Calculated properties

Calculations on NbSnS<sub>2</sub>Se<sub>2</sub> (No. 8) with PBE+D3(BJ) yield a unit-cell parameter a of 13.18 Å, a lattice parameter b of 3.585 Å, a unit cell dimension c of 6.585 Å, a crystallographic density D<sub>x</sub> of 5.339 g/cm^3, a mean NN distance of 2.532 Å and a cell angle beta (conventional cell) of 119.9 degrees. With r²SCAN, we obtain for the alpha-PbO2-type tin dioxide(001) surface (5.3 Å thick) a surface formation energy of 1.58 J/m2. Calculations on GeBiSb<sub>3</sub>Te<sub>7</sub> (No. 156) with LDA yield a calculated ε(lowest unoccupied) − ε(highest occupied) of 0.113 eV. Calculations on Cs<sub>2</sub>Mn<sub>3</sub>S<sub>4</sub> (No. 72) with LDA (remark: not the ground state; doubtful: the moment doesn't fit the electron count, so bands are partly filled on this k-mesh) yield a maximum local spin moment of 4.024 μ_B. With HSE06, we obtain for Bi<sub>Se</sub> (site 3 of 5) in a sheet of Sn<sub>3</sub>SSe<sub>5</sub> (1 out of 15) (remark: doubtful) an ionization potential of 5.35 eV. Calculations on Ge<sub>Si</sub> in stishovite (silica) (No. 136) (1 out of 8) with RPBE (remark: doubtful: it includes the strain energy of another functional's geometry) yield an energy of substitution of 3.27 eV. Calculations on the (001) surface of rock-salt ZrN (Fm-3m) (9.1 Å film) with LDA yield a vacuum work function of 2.51 eV. Experiment gives ZrN (Fm-3m) a work function of 3.9 eV. Calculations on a neutral Cs interstitial in Cs2CoNiCl6 (P-3m1) (30-atom cell) with PBEsol yield a calculated ε(lowest unoccupied) − ε(highest occupied) of 0.018 eV. Calculations on HfZr<sub>2</sub>N<sub>3</sub> (No. 71) with PET-OMAD-S (machine-learned potential) yield a Hill-averaged shear modulus G<sub>H</sub> of 140.1 GPa, a modulus of elasticity (Hill average) of 354.2 GPa, a max. Γ phonon freq. (computed cell) of 530.8 cm^-1, an alloy formation enthalpy from the Fm-3m parent compounds HfN and ZrN of -7.227 meV atom⁻¹, a VRH Poisson's ratio of 0.264 and a v<sub>L</sub> (polycrystal) of 6.754 km/s. With PBE, we obtain for the ZrNbSi<sub>2</sub>(11-20) surface (No. 166) (5.6 Å thick) a density of electronic states g(E) within roughly 0.2 eV on either side of the Fermi level of 0.778 states/eV per atom. With PBE, we obtain for cubic perovskite sodium tantalate a unit-cell parameter a of 3.980 Å, a crystallographic density D<sub>x</sub> of 6.634 g/cm^3, a mean NN distance of 2.155 Å and an average distance d<sub>avg</sub> from Ta to the 6 nearest atoms of 1.990 Å. Measurements on it find a = 3.89 Å (E2_1 (perovskite type), listed as cubic, diffraction). Measurements on NaTaO3 (perovskite type, Pnma) find a density of 7.119 g/cm³ (X-ray cell volume). With PBEsol+D3, we obtain for KI (Pm-3m) a calculated E<sub>g</sub> of 3.05 eV. In the lab, KI (Fm-3m) shows a band gap of 6.17 eV. Calculations on V<sub>Ti</sub><sup>0</sup> in HfTiSi<sub>2</sub> (No. 26) (32 atoms per supercell, pure elements as reference) with PBEsol yield an E<sub>form</sub> of 3.58 eV. With PBE, we obtain for zinc-blende ZnS a Hill-averaged shear modulus G<sub>H</sub> of 31.87 GPa, a modulus of elasticity (Hill average) of 82.75 GPa, a single-crystal elastic constant C11 of 94.01 GPa, a single-crystal elastic constant C12 of 55.60 GPa, a single-crystal elastic constant C44 of 44.74 GPa and a VRH Poisson's ratio of 0.298. Experimentally, it has a shear modulus of 30.9 GPa (isotropic average of measured elastic constants), a Young's modulus of 75 GPa (zincblende), a C11 of 104.6 GPa (zincblende, 300 K), a C12 of 65.3 GPa (single crystal, 300 K), a C44 of 46.2 GPa (cubic ZnS structure) and a Poisson's ratio of 0.32 (polycrystal, 293 K, multispectral grade). With PBE+D3(BJ), we obtain for an ultrathin sheet of Zn<sub>2</sub>PBr (No. 160) (1 ML) (remark: doubtful) an electron affinity of 3.69 eV. Calculations on the (001) face of GeSb (germanium antimonide) (No. 225) (14.3 Å thick) with LDA yield a density of electronic states g(E) within roughly 0.2 eV on either side of the Fermi level of 0.442 states/eV per atom. Calculations on the InAl<sub>2</sub>AsSb<sub>2</sub>(010) surface (No. 8) (4.4 Å thick) with r²SCAN yield a surface formation energy of 0.49 J/m2. Calculations on a sheet of CoPAs2Cl2 (C2) (1 layer) with rev-vdW-DF2 yield an ionization potential of 5.20 eV. With vdW-DF2, we obtain for V<sub>N</sub><sup>0</sup> (next to 3 Ge and 1 Mg) in MgGeN<sub>2</sub> (magnesium germanium nitride) (No. 156) (36 atoms per supercell, pure elements as reference) (remark: doubtful: it includes the strain energy of another functional's geometry) an E<sub>form</sub> of 2.29 eV. With HSE06+D3(BJ), we obtain for an ultrathin sheet of Sb<sub>2</sub>Te<sub>3</sub> (antimony telluride) (No. 166) (1 ML) a calculated E<sub>g</sub> of 1.02 eV. As measured, bulk Sb2Te3 (rhombohedral tetradymite-type, R-3m) has a band gap of 0.24 eV (300 K, tunnelling spectroscopy). Calculations on C substituting for N (next to 2 Ge and 2 Hf) in Hf3Ge3N8 (Imm2) (3.12% C) with r²SCAN yield a unit-cell parameter a of 5.969 Å, a lattice parameter b of 6.247 Å, a unit cell dimension c of 9.053 Å, an average bond length at the dopant site (4 nearest neighbors) of 2.165 Å and a relative change in volume per atom of 0.614 %. Calculations on the GaAl<sub>3</sub>PSb<sub>3</sub>(010) surface (No. 8) (4.2 Å thick) with PBEsol yield an ionization potential of 5.24 eV. Calculations on Mg substituting for Ga in In2GaP3 (I-4m2) (under -1% of biaxial strain in the (001) plane (on the ordered crystal's own axes), 1 in 5) with PET-OMat-S (machine-learned potential) yield an energy of substitution of 0.08 eV. Calculations on a (100)-oriented slab of Ga<sub>2</sub>O<sub>3</sub> (gallium oxide) (thickness ≈ 12 Å) with LDA yield an electron affinity of 5.21 eV.